formula; space group; method; volume [Å³/atom]; expt.
NbV3O10; Pc; r²SCAN+U; 10.7; -
CaTiTa3V2Co2Ru4Sb7; R3m; r²SCAN; 19.7; -
AlSi2ON3; P63/m; r²SCAN; 10.7; -
WSiP3; P3m1; rev-vdW-DF2; 18.0; -
Cs3AsTe3; P2_13; r²SCAN; 51.4; -
InSn3Sb; Imm2; r²SCAN+rVV10; 35.0; -
Cs2Sn2O3; I2_13; r²SCAN+rVV10; 25.3; Cs2Sn2O3 (Pnma): volume = 26.63 Å³/atom (diffraction)
SrLaNb2O3N3; Pm; HSE; 13.3; -
TaSe2; P-6m2; optB86b-vdW; 21.9; TaSe2 (P63/mmc): volume = 21.58 Å³/atom (diffraction)
RaSc2O4; C2/c; r²SCAN; 14.4; -
Sr2AuO3; Immm; r²SCAN; 16.0; -
Pb2UO2(PO4)2; P-1; HSE; 15.9; volume = 15.32 Å³/atom (diffraction)
K4ZnMnV4O14; C2/m; r²SCAN+U; 16.8; -
Pb2Bi2O7; Ima2; r²SCAN; 15.7; -
Li2PdSi; R-3m; r²SCAN; 13.2; -
Hf2Zr3Ir3; P6_3/mcm; GGA-PBEsol; 18.7; -
Ti3Nb2CN4; P-3m1; r²SCAN; 10.1; -
Mg3FeAlGeO8; R3m; r²SCAN+U; 10.0; -
chalcopyrite zinc tin phosphide; -; r²SCAN; 22.6; -
ordered Zr0.5Ti0.5O2; P2_12_12; HSE; 11.2; -
Lu3Se4; I4/mmm; r²SCAN+rVV10; 24.4; -
tantalum carbide (TaC); P6_3/mmc; r²SCAN+rVV10; 11.0; TaC (Fm-3m): volume = 11.04 Å³/atom (diffraction)
TiVC2; Pmmn; GGA-PBEsol; 9.3; -
LiSr3Y3Sn5O18; P2_1/m; HSE; 12.5; -
Ga3AlGeTe4; P1; r²SCANh; 29.3; -
β-In2Se3; R-3m; r²SCAN+rVV10; 25.4; volume = 27.85 Å³/atom (diffraction)
ordered In0.5Al0.5As; R3m; HSE; 25.6; -
HfIr; Cmcm; r²SCAN; 17.8; -
Co2NiGaGe2; Cmmm; GGA-PBEsol; 13.5; -
Sr3N; R-3c; r²SCAN; 37.6; -
Sm7Mn9O28; Pm; r²SCAN+U; 11.4; -
HgSiN2; I-42d; r²SCAN; 12.2; -